DFT results

ScInAl₂O₆ in R3, No. 146, neutral In on the Sc site, 40-atom supercell, elemental reference states; AM05 (remark: doubtful: it includes the strain energy of another functional's geometry); E_form: 4.87 eV
wurtzite MgO in P6₃mc, No. 186, (112̄0) surface plane, slab thickness = 9.9 Å; HSE06+D3(BJ); electron affinity χ: 2.15 eV [lab value: MgO (Fm-3m): electron affinity 1 eV]
Sc2Ni2In in P4/mbm, (100) surface, 10.6 Å film; GGA-PBEsol (remark: doubtful); DOS near E_F (about ±0.2 eV): 0.650 states/eV per atom
Fe2As in P4/nmm, (001) surface, 17.3 Å film; r²SCAN (remark: doubtful: it includes the strain energy of another functional's geometry); surface energy per unit area: 0.52 J m-2
Ga₃Se₂S in Cm, No. 8, 2D slab, 2-layer-thick film; rev-vdW-DF2 (remark: doubtful); ionization energy: 5.95 eV
Ti₂ZrVGe₂Si₆ in C222, No. 21; PET-OMat-S (machine-learned potential); bulk elastic modulus: 135 GPa
CsCNS in Pnma; GGA-PBE; volume per atom: 28.8 Å3/atom [lab value: volume 26.31 Å³/atom (diffraction)]
Na4Zn4SiCSe2 in I4mm; GGA-PBEsol; electron effective mass m*: 1.04 mₑ
WVS₄ in P6̄m2, No. 187, neutral Li interstitial, 24-atom supercell; rev-vdW-DF2 (remark: doubtful: the cells may differ in a second way, such as a distortion that only some of them made, so their differences needn't come from the stated change); DOS near E_F (about ±0.4 eV): 0.339 states/eV per atom
SrAl₄ in I4/mmm, No. 139; GGA-PBE; cell parameter a: 4.464 Å; lattice constant c: 11.26 Å; ρ_calc: 2.893 g cm⁻³; average nearest-neighbor distance: 2.808 Å; mean bond length at the Al site for 4-fold coordination: 2.683 Å [lab value: a = 4.461, c = 11.209 Å, density 2.948 g/cm³ (X-ray density)]
GeSi2C2Sn in P3m1, neutral Ge vacancy (site 2 of 2), 48-atom cell, from the pure elements; r²SCAN; E_form: -0.53 eV
Bi₆Te₆SeS₂, 2D slab; GGA-PBE; electron affinity χ: 4.46 eV
fct FePt, (101) surface plane, slab thickness = 13.1 Å; GGA-PBEsol; DOS near E_F (about ±0.2 eV): 0.821 states/eV per atom; spin polarisation near the Fermi level: -48.69 %; maximum atom-resolved spin moment: 2.982 μ_B
ZrO2 in P42/nmc; GGA-PBE; computed widest gap in the density of states around E_F: 3.983 eV; computed E_gap (HOMO-LUMO): 3.983 eV [lab value: band gap 5.8 eV (tetragonal)]
Cd₂AsBr in R3m, No. 160, 2D slab, 1 monolayer; PBE+D3(BJ); E_form: -0.24 eV atom⁻¹
MgGePAs in R3m, No. 160, (112̄0) surface plane, slab thickness = 8.0 Å; PBE+D3 (remark: doubtful: it includes the strain energy of another functional's geometry); surface energy per unit area: 0.48 J m-2
ordered In₀.₂₅Ga₀.₇₅Se₀.₇₅S₀.₂₅ in P3m1, No. 156, substitutional Sn on the Ga site (next to 1 Ga and 3 S), on 1 of 12 sublattice sites; PBE+D3(BJ); cell parameter a: 3.826 Å; lattice constant c: 15.89 Å; mean dopant–neighbour distance over the 4 closest atoms: 2.583 Å; volumetric strain based on volume per atom: 1.492 %
ZrP₂ in Pnma, No. 62, (010) surface plane, slab thickness = 3.5 Å; DFT-LDA (remark: doubtful); DOS near E_F (about ±0.2 eV): 0.305 states/eV per atom
FeCo2Si6 in P-3m1; GGA-PBE; DOS near E_F (about ±0.2 eV): 0.518 states/eV per atom
SrAlSi in P-6m2, (11-20) surface, 4.2 Å film; r²SCAN; average nearest-neighbor distance: 2.684 Å; height difference between the highest and lowest nuclei in the film: 2.357 Å; minimum nearest-neighbour distance: 2.375 Å
Lu₂YN₃ in Immm, No. 71, (010) surface plane, slab thickness = 9.6 Å; GGA-PBEsol; ionization energy: 3.33 eV
Pb₃SeTe₂ in P3̄m1, No. 164, (101̄0) surface plane, slab thickness = 15.5 Å; PET-OMat-S (machine-learned potential); surface energy per unit area: 0.28 J m-2
SiSSe in P3m1, No. 156, 2D slab, 1 monolayer; PBE+D3(BJ); average nearest-neighbor distance: 2.374 Å; separation of the outermost nuclei along the surface normal: 2.761 Å; cell parameter a: 3.375 Å
ordered WS₀.₅Se₀.₅Te in P3m1, No. 156; DFT-LDA; computed widest gap in the density of states around E_F: 0.645 eV; computed E_gap (HOMO-LUMO): 0.645 eV